| Formula | Symmetry | Method | Remark | Result | measured |
|---|---|---|---|---|---|
| wurtzite aluminum antimonide | P6_3mc | r2SCAN+rVV10 | - | conduction-band density of states effective mass 2.27 m0; lightest principal electron mass 0.27 m0; electron effective mass in the heaviest direction 0.36 m0; energy separation to the next conduction band at the CBM 1.30 eV; density of states effective mass of holes mdh 0.92 m0; hole effective mass in the lightest direction 0.50 m0 | AlSb (F-43m): electron mass = 0.3 m_e (approximate), hole mass = 0.4 m_e (mean value) |
| Si3As2PCl3 | P31m | r2SCAN+rVV10 | - | conduction-band density of states effective mass 1.79 m0; lightest principal electron mass 0.23 m0; electron effective mass in the heaviest direction 1.65 m0; energy separation to the next conduction band at the CBM 1.01 eV; density of states effective mass of holes mdh 1.80 m0; hole effective mass in the lightest direction 0.42 m0 | - |
| UZr2C3 | Immm | r2SCAN | - | formation energy from the elements -0.76 eV per atom | - |
| KNa(IO3)2 | R3 | r2SCANh | - | mean atomic volume 16.9 Å^3/atom | - |
| dolomite-type MgCd(CO3)2 | R-3 | r2SCAN | - | highest Γ-point phonon frequency without LO–TO splitting 1434 cm-1; position of the strongest Raman peak between 120 and 400 cm⁻¹ 301 cm-1; Raman efficiency of the most intense line between 120 and 400 cm⁻¹ 32.4 10⁻⁹ per cm and steradian; combined scattering efficiency of all Raman peaks from 120 to 400 cm⁻¹ (longitudinal optical phonons omitted) 67.6 10⁻⁹ per cm and steradian; Raman area ratio A_peak/A_total (strongest peak within 120–400 cm⁻¹ over full spectrum) 27 % | - |
| Th2RhAu | Amm2 | r2SCAN | - | formation energy from the elements -0.82 eV per atom | - |
| Ti2SnO5 | Pmmn | HSE06 | - | calculated Eg (direct) 3.07 eV | - |
| NiAlSi | F-43m | r2SCAN | - | ρ(300 K) 6.7 uOhm cm | - |
| ScAl2 | P63/mmc | r2SCAN | - | density 3.05 g cm⁻³; decomposition energy (negative if stable) 6 meV per atom; cohesive energy 4.26 eV per atom; N(EF) 0.56 per eV per atom | ScAl2 (Fd-3m): density = 3.017 g/cm³ (X-ray density) |
| rubidium chromate | Pnma | r2SCAN+rVV10 | - | calculated E_gap 3.41 eV | - |
| κ-alumina | - | PBEsol | - | formation energy from the elements -3.06 eV per atom | formation enthalpy = -397 kcal/mol (κ, 298 K) |
| lead fluoride | P6_3mc | G₀W₀@r2SCAN (with r2SCAN's spin-orbit coupling added) | - | calculated lowest direct energy gap at the G0W0 level including spin–orbit interaction 6.72 eV; calculated difference between the direct and fundamental band gaps (G0W0+SOC) 0.41 eV | - |
| K2CuAs | Cmcm | r2SCAN+rVV10 | - | static dielectric constant 10.1 | - |
| MgPt3O6 | Cmmm | a calculation of effective masses (r2SCAN on HSE06's structure, without spin-orbit coupling) | - | average hole effective mass 0.77 m0; conduction-band density of states effective mass 4.41 m0; lightest principal electron mass 1.40 m0; electron effective mass in the heaviest direction 4.00 m0; energy separation to the next conduction band at the CBM 0.51 eV; density of states effective mass of holes mdh 4.36 m0 | - |
| Cs2GeTeS2 | C2/m | r2SCAN+rVV10 | - | net spin moment 0.00 μB/atom | - |
| Nb2CS2 | R-3m | r2SCAN | - | α_sol (flat surface) 60 %; quasi-static Q_LSPR (−ε1/ε2) at 633 nm 0.00; 633 nm reflectivity 45 %; daylight transmittance at a film thickness of 10 nm 33 % | - |
| 2H-LiTaSe2 | P6_3/mmc | r2SCAN | - | shear modulus 52.9 GPa; Young's modulus 129 GPa | - |
| Mg2RhAs | Fm-3m | PBEsol | - | formation energy from the elements -0.29 eV per atom | - |
| Ba3ZnO4 | R3m | r2SCAN | - | formation energy from the elements -2.43 eV per atom | - |
| LiYH2O | P4/mbm | r2SCAN | - | net spin moment 0.00 μB/atom | - |
| RuOsGe3 | Pnc2 | r2SCAN+rVV10 | without LO-TO splitting | top zone-centre optical mode 328 cm-1 | - |
| La3SbN | Pm-3m | r2SCAN+rVV10 | - | formation energy from the elements -1.26 eV per atom | - |
| YTi2Ga4 | I4/mmm | r2SCAN+rVV10 | - | plasma frequency maximized over polarization directions 3.03 eV; largest minus smallest principal plasma frequency 0.47 eV | - |
| BaPdSi | P2_13 | r2SCAN | - | phonon-limited resistivity at room temperature along the most conductive direction (r2SCAN) 38.87 uOhm cm | - |
| Cd(NO3)Br | P1 | DD-r2SCANH with spin-orbit coupling | - | calculated E_gap 5.57 eV | - |
| CaAs2 | I4/mmm | r2SCAN+rVV10 | - | mean atomic volume 23.9 Å^3/atom | - |
| DyRhBi | P-62m | PBEsol | - | mean atomic volume 21.5 Å^3/atom | - |
| GaH2(NH2) | Amm2 | HSE06+D3 | - | formation energy from the elements -0.23 eV per atom | - |
| Ba2PbWO6 | C2/m | HSE06 | - | mean atomic volume 16.1 Å^3/atom | - |
| NaLi3Ba2As3 | P-62m | r2SCAN+rVV10, for the best-conducting or the mean polarisation | - | Epl of the lowest plasmon mode (best-conducting or average polarization) 1.55 eV | - |
| Bi2O2(TeO3) | Cmc21 | HSE06 | - | calculated Eg (direct) 2.50 eV | Bi2O2(TeO3) (Aem2): band gap = 3.21 eV |
| Rb2PtH6 | Fm-3m | r2SCAN | - | density 4.02 g cm⁻³; decomposition energy (negative if stable) -101 meV per atom; cohesive energy 2.83 eV per atom | - |